C2H8CdN4O8Re2S2 (P-1): calculated and measured properties

Volume. Experiment gives 12.76 Å³/atom (292 K, diffraction). Calculations give 12.17 Å³/atom with r2SCAN+rVV10.